Calculated properties

Q: What does DFT-HSE06 give for ZrMoRu (I4mm)?
A: The theoretical energy band gap is 0.00 eV.

Q: What does revTPSS give for BeB2C2 (Pnnm)?
A: The E_form is -0.02 eV atom⁻¹.

Task: estimate the DFT-r2SCAN result for NbGa (Cmcm) (under biaxial strain of -1.5% in the (010) plane, other dimensions fixed).
Answer: mean distance to the closest neighbouring atom 2.519 Å, shortest Nb–neighbor distance in the first coordination shell 2.627 Å and first-shell Nb bond distance (max.) 3.138 Å

Task: estimate the DFT-PBEsol result for HfNb2MoO6 (R3) (on the lattice of HfV2MoO6) (remark: doubtful: the cells may be in different spin or electronic states, so their differences needn't come from the stated change; without LO-TO splitting).
Answer: maximum zone-center phonon frequency (no LO-TO splitting) 697 cm^-1

As measured, Mg0.5Zn0.5O (alloy, P63mc) has a band gap of 4.5 eV (film).
Task: estimate the DFT-HSE06 result for ordered Mg0.5Zn0.5O (P4/nmm) (3 GPa).
Answer: theoretical energy band gap 3.82 eV

Task: estimate the DFT-r2SCAN result for AgSn2Te3 (Immm) (+3% uniaxial strain along [010]).
Answer: min. optical phonon freq. at Γ (imag. as negative) -41.25 cm^-1

Q: What does DFT-HSE06 give for TiIrRhIn (I-4m2) (+0.5% biaxial strain parallel to (001)) (remark: without LO-TO splitting)?
A: The maximum zone-center phonon frequency (no LO-TO splitting) is 243 cm^-1.

Q: What does OFR2 give for Cu2NiSiSe4 (Fmm2) (remark: doubtful: it includes the strain energy of another functional's geometry)?
A: The E_form is -0.28 eV atom⁻¹.

Q: What does DFT-HSE06 give for HfPbGe2O8 (C2/m)?
A: The theoretical Eg (direct) is 2.680 eV.

Task: estimate the DFT-r2SCAN result for CdPb2SSe2 (Cmc21).
Answer: static dielectric constant ε0 35.4

Q: What does HSE03 give for ScAgIn2 (Fm-3m)?
A: The K0 is 65 GPa.

Q: What does DFT-HSE06 give for Pd2AuSn2 (P3m1) (at 3 GPa)?
A: The volume is 18.9 Å3/atom.

Q: What does PET-OMAD-S (machine-learned potential) give for K2ZnGeCl6 (R3) (+3% biaxial strain parallel to (10-10))?
A: The E_strain is 1.855 meV atom⁻¹ and the average of the two in-plane principal stresses (tension taken as positive) is 0.305 GPa.

Task: estimate the DFT (LDA) result for CaMnBrCl5 (P1) (remark: doubtful: it includes the strain energy of another functional's geometry).
Answer: E_form -1.68 eV atom⁻¹

Q: What does PBE0 give for ordered AlP0.4As0.6 (I-4m2) (+1% biaxial strain parallel to (110))?
A: The theoretical energy band gap is 2.67 eV.

Q: What does rev-vdW-DF2 give for ordered TiNbSe0.5S0.5 (Imma)?
A: The mean density of states in a window of roughly ±0.4 eV centred on EF is 0.658 states/eV per atom.

Task: estimate the DFT-PBEsol result for SrMgS2 (P4/mmm).
Answer: K0 61 GPa

Task: estimate the DFT-r2SCAN result for Mg2CuPt3Zn6 (Imm2).
Answer: Cu–neighbour distance averaged over the 6 closest atoms 2.615 Å

Q: What does DFT-HSE06 give for Mg2Cd3S5 (Imm2) (+2% biaxial strain in the (100) plane)?
A: The theoretical Eg (direct) is 2.588 eV.

Task: estimate the PET-MAD-S 1.6 (machine-learned potential) result for CaOCl (C2/m) (remark: without LO-TO splitting).
Answer: maximum zone-center phonon frequency (no LO-TO splitting) 845 cm^-1

Q: What does GFN1-xTB (tight binding) give for TiSe3 (P21/m) ([010]–[100] shear strain: +1.2%)?
A: The mean density of states in a window of roughly ±0.2 eV centred on EF is 0.211 states/eV per atom.

Q: What does PET-OMat-S (machine-learned potential) give for LaNi3Cu2 (P6/mmm) (-2.4% biaxial strain in the (0001) plane)?
A: The volume is 14.3 Å3/atom.

Q: What does SCAN+rVV10 give for KInO2 (R-3m) (keeping the KLuO2 lattice)?
A: The theoretical energy band gap is 2.52 eV.

Task: estimate the AM05 result for SrTaO3 (Imma).
Answer: mean density of states in a window of roughly ±0.4 eV centred on EF 0.230 states/eV per atom

Q: What does DFT-r2SCAN give for GePb8C (R3m)?
A: The E_form is 0.57 eV atom⁻¹.

Experimentally, Mg2Si (Fm-3m) has a formation enthalpy of -67 kJ/mol.
Task: estimate the PET-MAD-S 1.6 (machine-learned potential) result for Mg2Si (P-62m).
Answer: E_form -0.12 eV atom⁻¹

Q: What does PBEsol+D3(BJ) give for BaGa2S2Te2 (Cccm)?
A: The CBM effective mass is 0.42 m_0.

Q: What does DFT-PBEsol give for ordered Al0.5Ga0.5PO4 (Cm)?
A: The theoretical energy band gap is 3.70 eV.

Task: estimate the DFT (LDA) result for InCl2I (C2/m).
Answer: volume 32.9 Å3/atom

Q: What does DFT-HSE06 give for GeO (P213)?
A: The volume is 14.4 Å3/atom.

Task: estimate the DFT-PBEsol result for AgZn2AlSe2S2 (Fmm2) (remark: doubtful).
Answer: hole effective mass mh* harmonically averaged over directions 0.803 m_0

In experiments on unstrained SiO2 (P42/mnm), the optical gap is 8.75 eV (single crystal, 290 K, optical absorption threshold).
Q: What does DFT-r2SCAN give for alpha-cristobalite SiO2 (P41212) (+2% biaxial strain in the (100) plane)?
A: The theoretical Eg (direct) is 6.255 eV.